rigid-ion Morse (force field) run on SrMg₂O₃ (space group #71) finished: atomic volume = 12.4 Å3/atom
HSE06+D3 run on YZnPS (space group R-3m) finished: atomic volume = 21.9 Å3/atom
DFT (r2SCAN) run on ordered Ag₂Al₀.₂₅Ga₀.₇₅ (space group #8) finished: atomic volume = 16.8 Å3/atom
SCAN+rVV10 run on TiNb₂Mo₅ (space group #139) finished: atomic volume = 16.0 Å3/atom
DFT-PBEsol run on SnSiO4 (space group F-43m) finished: atomic volume = 22.4 Å3/atom
DFT (r2SCAN) run on Zr₂TiV₆Mn₃ (space group #71) finished: atomic volume = 14.2 Å3/atom
DFT (r2SCAN) run on ZrTiNi4Al2 (space group P4/mmm) finished: atomic volume = 13.3 Å3/atom
hybrid DFT (HSE06) run on ordered MgAl₀.₅Ga₁.₅Te₄ (space group #5) finished: atomic volume = 32.7 Å3/atom
DFT (LDA) run on Ti₂PdGe₂ (space group #127) finished: atomic volume = 15.1 Å3/atom
DFT (r2SCAN) run on NbW2 (space group P21/m) finished: atomic volume = 16.5 Å3/atom
DFT-PBEsol run on Ni₈Sn₂Sb (space group #71) finished: atomic volume = 13.2 Å3/atom
DFT (r2SCAN) run on ordered In₀.₂₅Ga₀.₇₅P₀.₇₅Sb₀.₂₅ (space group #8) finished: atomic volume = 23.6 Å3/atom
DFT-PBEsol run on WCo₅Pt₆ (space group #65) finished: atomic volume = 13.3 Å3/atom
DFT-PBEsol run on SrAgZn (space group #189) finished: atomic volume = 23.7 Å3/atom
hybrid DFT (HSE06) run on KNa₂Au₃As₂ (space group #166) finished: atomic volume = 24.5 Å3/atom
DFT (r2SCAN) run on Ba₂Pt₃ (space group #64) finished: atomic volume = 25.2 Å3/atom
DFT-PBEsol run on K₂AgSb (space group #63) finished: atomic volume = 33.2 Å3/atom [observed: K2AgSb (C2221): volume 33.97 Å³/atom (diffraction)]
PET-MAD-S 1.6 (machine-learned potential) run on ordered K₀.₈Na₀.₂At (space group #166) finished: atomic volume = 47.4 Å3/atom
hybrid DFT (HSE06) run on ordered Ga₀.₂₅Al₀.₇₅As₀.₇₅Sb₀.₂₅ (space group #156) finished: atomic volume = 24.5 Å3/atom
DFT-PBEsol run on FrRbO₄ (space group #12) finished: atomic volume = 20.9 Å3/atom
hybrid DFT (HSE06) run on Al7GaN4P4 (space group P1) finished: atomic volume = 14.8 Å3/atom
hybrid DFT (HSE06) run on Mg2SiGeO6 (space group C2/m) finished: atomic volume = 8.6 Å3/atom
DFT-PBEsol run on HfTaRu₂ (space group #225) finished: atomic volume = 16.0 Å3/atom
MACE-MPA-0 (machine-learned potential) run on B20 FeGe (space group #198) finished: atomic volume = 12.8 Å3/atom [observed: volume 12.89 Å³/atom (diffraction)]
DFT (r2SCAN) run on Y₆Bi₅Te (space group #12) finished: atomic volume = 31.2 Å3/atom
DFT-PBEsol run on Ag₃AuGeSb₃ (space group #123) finished: atomic volume = 22.0 Å3/atom
DFT (r2SCAN) run on MgLaZnIn (space group F-43m) finished: atomic volume = 24.5 Å3/atom
MACE-MPA-0 (machine-learned potential) run on ordered In₀.₈Al₀.₂P₀.₈Sb₀.₂ (space group #8) finished: atomic volume = 26.9 Å3/atom
hybrid DFT (HSE06) run on Sr₂TeBr₂ (space group #164) finished: atomic volume = 38.3 Å3/atom
MACE-MPA-0 (machine-learned potential) run on Y₅Ga₃Ge (space group #8) finished: atomic volume = 24.7 Å3/atom
SevenNet-0 (machine-learned potential) run on ZrNi5Pt3 (space group Imm2) finished: atomic volume = 13.7 Å3/atom
r²SCAN+D3(BJ) run on ZrNbS₃Te (space group #8) finished: atomic volume = 22.9 Å3/atom